First-principles data

We ran rVV10 on tantalum disulfide (TaS2) (R-3m, rhombohedral) and found that its a-axis lattice constant is 3.404 Å, its unit-cell parameter c is 18.25 Å, its volumetric mass density is 6.667 g cm⁻³ and its average nearest-neighbor distance is 2.498 Å. Experiment gives TaS2 (trigonal) a density of 7.1 g/cm³ (powder, pyknometric).

We ran HSE06 on copper sulfate (CuSO4) (I-4, tetragonal) (on the lattice of AgSO4) (remark: doubtful: the cells may be in different spin or electronic states, so their differences needn't come from the stated change) and found that its lowest optical phonon frequency at Γ (imaginary shown as negative) is 127.4 cm^-1.

When CdCuAgGeSe2S2 (C2, monoclinic) is calculated with AM05+U, the volume is 22.6 A^3/atom.

We ran HSE06 on AuTi3N (Pm-3m, cubic) (+2% biaxial strain in the (001) plane) and found that its lowest optical phonon frequency at Γ (imaginary shown as negative) is 129.2 cm^-1.

We ran SevenNet-l3i5 (machine-learned potential) on Cr2Ta2C3 (C2/m) (+3% biaxial strain in the (010) plane) and found that its E(ε) − E(0) is 22.83 meV atom⁻¹ and its mean in-plane stress σ_∥ (positive = tensile) is 10.94 GPa.

When TiMo2Ga9 (Fmmm) is calculated with r2SCAN, the ΔH_f is -0.21 eV atom⁻¹.

When AlY3N (Pm-3m, cubic) (on the lattice of Sc3AlN) is calculated with LDA, the N(E) within ~0.2 eV of E_F is 0.321 states/eV per atom.

We ran PBEsol on CdHgZn2S4 (R3m) and found that its elastic stiffness constant C13 is 47.42 GPa, its elastic stiffness constant C33 is 123.5 GPa, its elastic stiffness constant C44 is 19.70 GPa, its ν_H is 0.349, its longitudinal wave speed c_L in a polycrystal is 4.250 km/s and its polycrystalline shear wave velocity is 2.049 km/s.

We ran DD-r2SCANH on MgBiS2I (C2/m) and found that its calculated direct gap E_g,dir is 2.899 eV.

We ran HSE06 on Pt2Nb (Immm, orthorhombic) (+0.8% biaxial strain in the (001) plane) and found that its N(E) within ~0.2 eV of E_F is 0.434 states/eV per atom, its Fermi velocity averaged over the Fermi surface is 7.680 10⁵ m/s, its E(ε) − E(0) is 3.143 meV atom⁻¹ and its mean in-plane stress σ_∥ (positive = tensile) is 3.942 GPa.

We ran LAK on Pt3Zr5 (P-4m2, tetragonal) (remark: doubtful: it includes the strain energy of another functional's geometry) and found that its ΔH_f is -0.76 eV atom⁻¹.

When MoO2I2 (C2/c, monoclinic) (at 6 GPa) is calculated with r2SCAN+rVV10, the distance from oxygen to the furthest atom in its first coordination sphere is 1.857 Å and the change in cell volume is -10.75 %.

We ran r2SCAN on TlNa2PSe4 (I-42m, tetragonal) (at 4 GPa) and found that its change in cell volume is -12.71 %.

We ran DD-r2SCANH on CdK2Br2Cl2 (C2/m, monoclinic) (-0.75% biaxial strain in the (001) plane) and found that its calculated direct gap E_g,dir is 6.608 eV.

When indium phosphate (InPO4) (F-43m, cubic) is calculated with LDA, the conduction-band effective mass is 0.52 m_e.

When rubidium hydrosulfide (RbHS) (Cmc21, orthorhombic) (at 3 GPa) is calculated with PET-OMat-S (machine-learned potential), the volume is 22.4 A^3/atom.

We ran r2SCAN on ordered Mg0.5Zn0.5S0.25Se0.75 (R3m, rhombohedral) (remark: without LO-TO splitting) and found that its highest Γ-point phonon frequency is 375 cm^-1.

We ran MACE-MPA-0 (machine-learned potential) on Ba2CuS3 (Immm) and found that its ΔH_f is -1.41 eV atom⁻¹.

When Al3CdN (Pm-3m, cubic) is calculated with r2SCAN (remark: doubtful: the cell is unstable against strain in DFT), the elastic stiffness constant C11 is 90.79 GPa, the elastic stiffness constant C12 is 101.5 GPa and the elastic stiffness constant C44 is -48.64 GPa.

When VAg2PO6 (C2/m, monoclinic) is calculated with r2SCAN, the a-axis lattice constant is 12.33 Å, the lattice parameter b is 6.251 Å, the unit-cell parameter c is 6.332 Å, the volumetric mass density is 5.356 g cm⁻³, the average nearest-neighbor distance is 1.711 Å and the β (conventional cell) is 90.40 degrees. As measured, it has a = 12.431, b = 6.298, c = 6.3 Å (single crystal, single-crystal X-ray diffraction, on the paper's own axes).

We ran PBEsol+D4 on Na6OTe2 (P-3m1, trigonal) and found that its calculated band gap E_g is 1.42 eV.

We ran SevenNet-l3i5 (machine-learned potential) on RhRuSrP2 (I-4m2, tetragonal) and found that its elastic stiffness constant C44 is 12.18 GPa, its ν_H is 0.357, its longitudinal wave speed c_L in a polycrystal is 4.354 km/s, its polycrystalline shear wave velocity is 2.051 km/s and its Θ_D (elastic) is 258.9 K.

When PtNbTa (Fmmm, orthorhombic) is calculated with r2SCAN+rVV10, the volume is 17.5 A^3/atom.

When Pb2Sn4SiC (I-4, tetragonal) is calculated with SG4, the calculated band gap E_g is 0.00 eV.

When Ba4Zn (I4/m) is calculated with HSE06, the lowest optical phonon frequency at Γ (imaginary shown as negative) is 41.27 cm^-1.

When ordered Mg0.4Cd0.6Te (R3m, rhombohedral) (-2% biaxial strain in the (10-10) plane) is calculated with PBEsol, the E(ε) − E(0) is 4.852 meV atom⁻¹ and the mean in-plane stress σ_∥ (positive = tensile) is -1.144 GPa.

We ran TPSS on KAg2AlF6 (Fm-3m) (remark: doubtful: it includes the strain energy of another functional's geometry) and found that its ΔH_f is -2.25 eV atom⁻¹.

When CuCsC2 (P4/mmm, tetragonal) (on the lattice of RbCuC2) is calculated with HSE06, the calculated direct gap E_g,dir is 2.723 eV.

We ran r2SCAN on Ag2Au2SnPbO4 (C2) (+0.5% biaxial strain in the (001) plane) and found that its calculated band gap E_g is 1.04 eV.

We ran BEEF-vdW on AgCo2Hf (P4/mmm, tetragonal) and found that its bulk modulus B is 156 GPa.

When Ag2SiSe3 (P21/c) (-3.6% uniaxial strain along [010]) is calculated with PBEsol, the lowest optical phonon frequency at Γ (imaginary shown as negative) is 25.45 cm^-1.

We ran PET-OMat-S (machine-learned potential) on Pd5Mn (Cmmm, orthorhombic) and found that its volume is 15.2 A^3/atom.